Within DFT-PBEsol, W in Fm-3m is found to have a volume of 16.0 Å³ per atom. In the lab, W (Im-3m) shows a volume of 15.85 Å³/atom (298 K, diffraction). Within r²SCAN+rVV10, half-Heusler TaFeSb in F-43m is found to have a volume of 17.2 Å³ per atom. Within DFT-r2SCAN, TiMoAl in F-43m is found to have a volume of 18.8 Å³ per atom. Within PET-MAD-S 1.6 (machine-learned potential), ordered In0.75Al0.25N in Pm (-1.5% uniaxial strain along [010]) is found to have a volume of 14.0 Å³ per atom. Within DFT-PBE, MgSiO3 in R3c (+2.4% biaxial strain in the (0001) plane) is found to have a volume of 8.9 Å³ per atom. Measurements on unstrained MgSiO3 (Pbca) find a volume of 10.39 Å³/atom (diffraction). RbBaNiO3 in Cmce was studied in PBE+U, where its volume equals 18.4 Å³ per atom. Within PET-MAD-S 1.6 (machine-learned potential), TlPbI3 in Cmcm is found to have a volume of 42.2 Å³ per atom. When it is measured, the volume is 40.81 Å³/atom (diffraction). Within DFT-PBEsol, Hg4TeSe3 in P-43m is found to have a volume of 30.4 Å³ per atom. YGaO3 in R3c was studied in DFT-r2SCAN, where its volume equals 11.2 Å³ per atom. Within DFT (LDA), ordered Cd0.5Zn0.5Se0.5Te0.5 in Pmm2 (-1% biaxial strain in the (001) plane) is found to have a volume of 26.6 Å³ per atom. Within DFT-PBE, ordered Mg0.2Zn0.8S in I-4m2 is found to have a volume of 20.7 Å³ per atom. CaMgTa2N4 in I-4m2 was studied in DFT-PBE, where its volume equals 11.2 Å³ per atom. chalcopyrite MgSiN2 (+1.6% uniaxial strain along [001]) was studied in PET-OMAD-S (machine-learned potential), where its volume equals 10.7 Å³ per atom. cubic ZrC was studied in DFT-PBE, where its volume equals 13.2 Å³ per atom. Experiment gives it a volume of 12.98 Å³/atom (298 K, diffraction). Zr2GeO3 in P-6m2 was studied in MACE-MPA-0 (machine-learned potential) (remark: doubtful: it relaxed to a cell whose proportions differ from the given one's by over 8%), where its volume equals 16.0 Å³ per atom. Within MACE-MPA-0 (machine-learned potential), Fe8Co7Ni in P4/mmm (+2% biaxial strain in the (001) plane) is found to have a volume of 11.9 Å³ per atom. K4CrPtF12 in R-3m was studied in DFT-r2SCAN, where its volume equals 15.3 Å³ per atom. InGa3S4 in P3m1 was studied in DFT (LDA), where its volume equals 21.6 Å³ per atom. In6GaNAs6 in R3m was studied in PET-OMat-S (machine-learned potential), where its volume equals 27.2 Å³ per atom. CuGeO2 in P4/nmm was studied in rev-vdW-DF2, where its volume equals 13.4 Å³ per atom. NbInS2 in P-6m2 was studied in MACE-MPA-0 (machine-learned potential), where its volume equals 21.5 Å³ per atom. Within MACE-MPA-0 (machine-learned potential), Rh2Cu in I4/mcm (+0.5% biaxial strain in the (100) plane) is found to have a volume of 13.7 Å³ per atom. Within PET-OMat-S (machine-learned potential), W4Re in R-3m is found to have a volume of 16.0 Å³ per atom. Within PET-OMAD-S (machine-learned potential), Ga2PAs in P3m1 is found to have a volume of 21.4 Å³ per atom. Within DFT-PBE, Cs2TeSe2 in Cmc21 (-0.8% uniaxial strain along [010]) is found to have a volume of 41.1 Å³ per atom. Ba2CuMoSe6 in I4/m was studied in DFT-PBEsol, where its volume equals 25.4 Å³ per atom. CuPt-ordered GaAlAs2 in R3m was studied in GFN1-xTB (tight binding), where its volume equals 22.8 Å³ per atom. Within DFT (LDA), B1 ScSb is found to have a volume of 23.6 Å³ per atom. Experimentally, it has a volume of 25.14 Å³/atom (diffraction). Within DFT (LDA), NaO4I in I41/a is found to have a volume of 12.8 Å³ per atom. Experimentally, NaO4I (I41/a) has a volume of 14.18 Å³/atom (diffraction). ScBiO2Se in I4mm was studied in MACE-MPA-0 (machine-learned potential), where its volume equals 17.2 Å³ per atom. Within DFT-PBEsol, zinc-blende TiC in F-43m is found to have a volume of 12.9 Å³ per atom. In experiments on TiC (Fm-3m), the volume is 10.13 Å³/atom (diffraction). LiPN2 in I-42d (-1% biaxial strain in the (001) plane) was studied in optB88-vdW, where its volume equals 9.3 Å³ per atom. Experimentally, unstrained LiPN2 (I-42d) has a volume of 9.31 Å³/atom (diffraction).